Calculated properties

Ge3Si3N8 (Pm), Sn substituting for Si (site 2 of 3), 1 in 6 by r2SCAN => calculated widest gap in the density of states around EF 3.278 eV, calculated occupied-unoccupied gap 3.278 eV
ordered In0.25Ga0.75S (P3m1), neutral oxygen interstitial, 32-atom cell by HSE06@PBE => calculated widest gap in the density of states around EF 2.148 eV, calculated occupied-unoccupied gap 2.148 eV
cubic O3SrTi (Pm-3m) by PBE => calculated widest gap in the density of states around EF 1.829 eV, calculated occupied-unoccupied gap 1.829 eV [measured: band gap = 3.25 eV (perovskite, ellipsometry)]
Mg2O7Zn5 (R3m) by HSE06+D3(BJ) => calculated widest gap in the density of states around EF 2.746 eV, calculated occupied-unoccupied gap 2.746 eV
GaP (R-3m), neutral interstitial gallium, 28-atom cell by mBJ => calculated widest gap in the density of states around EF 0.717 eV, calculated occupied-unoccupied gap 0.000 eV [measured: undoped GaP (sphalerite): band gap = 2.3 eV]
GaIn3S2Se2 (P3m1), lead dopant on an indium site (site 1 of 3), 16.7% Pb by r²SCAN+D3(BJ) => calculated widest gap in the density of states around EF 0.376 eV, calculated occupied-unoccupied gap 0.000 eV
Ge2Si (Imma) by PBEsol => calculated widest gap in the density of states around EF 0.349 eV, calculated occupied-unoccupied gap 0.349 eV
LiNaNbO6Ta (C2), neutral oxygen monovacancy (site 2 of 3), 30-atom cell by HSE06@PBE => calculated widest gap in the density of states around EF 3.554 eV, calculated occupied-unoccupied gap 2.188 eV
paratellurite (O2Te), neutral tellurium monovacancy, 24-atom cell by PBE => calculated widest gap in the density of states around EF 1.190 eV, calculated occupied-unoccupied gap 1.190 eV [measured: undoped O2Te (P41212): optical gap = 3.5 eV]
La2O9SiTi2 (C2/m), neutral oxygen monovacancy (site 1 of 7), 28-atom cell by PBE => calculated widest gap in the density of states around EF 1.441 eV, calculated occupied-unoccupied gap 1.180 eV
Sn3SiO8 (Cmmm) by PBEsol => calculated widest gap in the density of states around EF 1.214 eV, calculated occupied-unoccupied gap 1.214 eV
Rh2O3(II)-type In2O3 by r2SCAN => calculated widest gap in the density of states around EF 1.580 eV, calculated occupied-unoccupied gap 1.580 eV [measured: In2O3 (Ia-3): band gap = 2.72 eV (single crystal, indirect, optical absorption)]